First-principles data

We ran DFT (PBEsol) on the (110) face of beta-mercuric sulfide (d_slab = 6.2 Å) and found that its valence band maximum below the vacuum level is 5.53 eV. As measured, HgS (phase not stated) has an ionisation energy of 5.9 eV (photoelectric threshold).
When Ga(Pt) in cubic SnHgPt in F-43m (1 out of 8) is calculated with DFT (PBEsol), the ΔE_sub is 0.56 eV.
When rocksalt zirconium monocarbide in Fm-3m is calculated with DFT (PBE), the near-Fermi-level density of states (DOS, window half-width ≈ 0.4 eV) is 0.160 states/eV per atom.
When tetragonal Mg4LaSi3 in P4/mmm is calculated with DFT (PBEsol), the cell parameter a is 4.418 Å and the cell length c is 8.608 Å.
We ran rev-vdW-DF2 on a nanosheet of γ-gallium(II) selenide (2L) and found that its cleaving energy is 0.26 J/m².
When the (11-20) face of trigonal Sn2GeSeTe2 in P3m1 (d_slab = 4.3 Å) is calculated with HSE06@PBE, the electron affinity (EA) is 3.67 eV.
We ran PET-MAD-S 1.6 (machine-learned potential) on rhombohedral Sn2CuAu in R3 and found that its second-order elastic constant C44 is 27.84 GPa, its Poisson's ratio (Voigt–Reuss–Hill average) is 0.368, its vL (polycrystal) is 3.404 km s⁻¹, its polycrystalline transverse sound velocity is 1.558 km s⁻¹ and its Debye temperature from elastic constants is 189.8 K.
When monoclinic AlGa2In2P5 in Cm is calculated with PET-OMAD-S (machine-learned potential), the E_f is -0.34 eV per atom.
When the (111) face of fluorite-type nickel disilicide (d_slab = 12.4 Å) is calculated with DFT (PBEsol), the near-Fermi-level density of states (DOS, window half-width ≈ 0.2 eV) is 0.302 states/eV per atom.
We ran r2SCAN meta-GGA on trigonal InSc2N3 in P-3m1 and found that its calculated smallest direct gap is 2.497 eV.
We ran DFT-LDA on Sb(Pt) in a sheet of PtSe2 (platinum(IV) selenide) (1 out of 12) (remark: doubtful: it includes the strain energy of another functional's geometry) and found that its ΔE_sub is 0.89 eV.
We ran DFT (PBE) on Hf substituting for K in KIn4 in I4/mmm (1 in 5) and found that its near-Fermi-level density of states (DOS, window half-width ≈ 0.4 eV) is 0.458 states/eV per atom.
When the (100) surface of Al5PAs4 in Imm2 (4.0 Å film) is calculated with DFT-LDA (remark: doubtful: it includes the strain energy of another functional's geometry), the γ_surf is 0.77 J/m².
When Hg(Cd) (site 2 of 3) in monoclinic Cd3Mg2Te5 in Cm (1 out of 9) is calculated with HSE06@PBE, the calculated width of the largest electronic gap close to EF is 1.747 eV and the calculated energy gap between occupied and unoccupied states is 1.747 eV. When Cd0.6Mg0.4Te (alloy, F-43m) is measured, the band gap is 2.35 eV (film, 5 K).
When orthorhombic Hf3Ge4Si2 in C222 is calculated with rev-vdW-DF2, the calculated energy gap is 0.00 eV.
When the (11-20) face of rhombohedral InAg2 in R-3m (d_slab = 4.7 Å) is calculated with DFT (PBE), the γ_surf is 0.60 J/m².
We ran DFT-LDA on a nanosheet of rhombohedral W4Se7S in R3m (2L) (remark: doubtful) and found that its electron affinity (EA) is 3.84 eV.
When the (10-10) face of L11 CuNi in R-3m (d_slab = 4.9 Å) is calculated with DFT (PBEsol), the near-Fermi-level density of states (DOS, window half-width ≈ 0.2 eV) is 1.308 states/eV per atom.
We ran optB88-vdW on a nanosheet of rhombohedral BiSbSeTe2 in R3m (3L) (remark: doubtful) and found that its electron affinity (EA) is 4.37 eV.
We ran SevenNet-0 (machine-learned potential) on the (11-20) face of rhombohedral ZnSiN2 (zinc silicon nitride) in R3m (d_slab = 6.2 Å) and found that its γ_surf is 1.00 J/m².
When the (11-20) face of trigonal AlGaSb2 in P3m1 (d_slab = 4.4 Å) is calculated with BLYP+D3, the γ_surf is 0.53 J/m².
We ran DFT-LDA on cubic In3AlN4 in P-43m (remark: doubtful: it includes the strain energy of another functional's geometry) and found that its mixing energy relative to InN and AlN in the F-43m structure is 31.77 meV/atom.
When the (110) face of α-cristobalite gallium orthophosphate (d_slab = 4.8 Å) is calculated with DFT-LDA, the valence band maximum below the vacuum level is 8.62 eV.
When Sn2CGe in P3m1 is calculated with DFT (PBE), the E_f is 0.65 eV per atom.